First-principles data

When Li₂MnN₂ [P3̄m1] (uniaxially strained by +0.75% along [11̄00]) is calculated with HSE06, the magnetization M is 0.60 μ_B/atom.
We ran LDA on CsRbSnF₆ [P3̄m1] (P3̄m1-ordered, unlike-pair fraction 0%) and found that its ΔEf is -2.91 eV per atom.
We ran PBEsol on ordered Hg₀.₂₅Zn₀.₇₅S₀.₇₅Te₀.₂₅ [Cm] and found that its minimum distance from S to its nearest neighbors is 2.350 Å and its maximum first-shell bond length around sulfur is 2.540 Å.
We ran r2SCAN on ordered ZnSn₀.₅Ge₀.₅O₃ [C2/m] (uniaxial [001] strain of +2%, laterally clamped) and found that its strain energy is 3.356 meV atom⁻¹ and its σ_uniaxial (tensile > 0) is 5.053 GPa.
We ran r2SCAN on ilmenite lithium niobate and found that its E − E(R3̄c) is -1.26 meV atom⁻¹.
We ran PBE on ordered Ge₀.₆₂₅Si₀.₃₇₅ [P3m1] (P = 1.5 GPa) and found that its cell parameter a is 3.959 Å, its lattice parameter c is 13.00 Å, its crystal density is 4.211 g cm⁻³, its mean nearest-neighbour (NN) spacing is 2.417 Å, its minimum distance from Ge to its nearest neighbors is 2.403 Å and its maximum first-shell bond length around germanium is 2.475 Å.
We ran MACE-MPA-0 (machine-learned potential) on Fe3Co2Cu7 [P-4m2] and found that its bulk modulus K is 146 GPa.
When indium phosphide (uniaxially strained by -0.75% along [110]) is calculated with optB88-vdW, the average volume per atom is 26.6 Å^3/atom. In experiments on unstrained InP (F-43m), the volume is 25.27 Å³/atom (diffraction).
We ran PBE0@PBE on MgCd2ZnTe4 [Cm] and found that its theoretical bandgap energy is 2.43 eV.
When a free-standing 2D crystal of boron phosphide is calculated with PBE+D3(BJ), the EA is 4.42 eV.
When ordered Mg₀.₂Zn₀.₈S [R3m] is calculated with PBE+D3(BJ), the electron effective mass m* is 0.18 m_e.
We ran r2SCAN on Cu3Au-type TaIr₃ and found that its ΔEf is -0.75 eV per atom.
We ran PBEsol on zirconium silicon selenide [P4/nmm] and found that its ΔEf is -1.18 eV per atom.
We ran SevenNet-l3i5+D3(BJ) (machine-learned potential) on In₄AlGaSe₃S₃ [Cm] ((001) in-plane biaxial strain of +2%) and found that its strain energy is 4.182 meV atom⁻¹ and its average in-plane stress (tensile positive) is 1.439 GPa.
We ran PBEsol on Sc₂BC₂ [I4/mmm] and found that its theoretical bandgap energy is 0.00 eV.
We ran PET-OMat-S (machine-learned potential) on CrReS₄ [P2/m] and found that its average volume per atom is 16.0 Å^3/atom.